Computed values

YZn2Ga2 (I4/mmm) | DFT (PBEsol) | volume: 17.6 Å³ per atom
cubic PdSe (palladium(II) selenide) (Fm-3m) | RPA@r2SCAN | energy relative to the R-3m structure: -16.75 meV/atom
monoclinic ordered Rb0.5Na0.5Cu2Cl2I (Pm) | SG4 | computed band gap: 2.03 eV
tetragonal PtHg8 (I4/mmm) | DFT (PBEsol) | density of states within about 0.2 eV of the Fermi level: 0.413 states/eV per atom
trigonal KAgMnCl6 (P312) | DFT (PBEsol) | lowest optical phonon at the zone centre (negative if imaginary): 14.80 cm⁻¹
hexagonal FeO (iron(II) oxide) (P63/mmc), FM configuration | DFT (r2SCAN) | net magnetic moment: 2.02 μB per atom
tetragonal ZrS (zirconium monosulfide) (P4/nmm) | DFT (PBEsol) | volume: 17.3 Å³ per atom [lab value: volume = 19.88 Å³/atom (diffraction)]
cubic LiPt3 (Pm-3m) | GW (G0W0@PBEsol) | density of states within about 0.2 eV of the Fermi level: 0.536 states/eV per atom
tetragonal Rb2CaMgSb2 (P-4m2), in the Rb2CaMgBi2 lattice | hybrid DFT (HSE06) (remark: doubtful) | hole mass (harmonic mean over directions): 1.229 m_e
rhombohedral Y3MoS6 (R-3) | SOGGA (remark: not the ground state) | net magnetic moment: 0.20 μB per atom
BaLaAgS3 (Cmcm) | DFT (r2SCAN) | hole mass (harmonic mean over directions): 0.669 m_e
BiInTe3 (R3m) | r2SCAN+D3(BJ) | mean electron effective mass: 0.19 electron masses
monoclinic ordered CsRbCuP0.5As0.5 (Pm) | DFT (r2SCAN) | mean electron effective mass: 0.40 electron masses
tetragonal USb2 (uranium diantimonide) (P4/nmm) | DFT (PBEsol) | volume: 25.6 Å³ per atom [lab value: volume = 26.59 Å³/atom (diffraction)]
tetragonal Cs3RhO4 (I4/mmm) | PBEsol+DMFT | largest lasting moment of a d shell in the paramagnet: 0.600 μB | largest instantaneous moment of a d shell: 1.491 μB | mass enhancement of the quasiparticles: 1.365
monoclinic ordered In0.25Ga0.75P0.5As0.5 (Cm) | MACE-MPA-0 (machine-learned potential) | formation energy: -0.34 eV per atom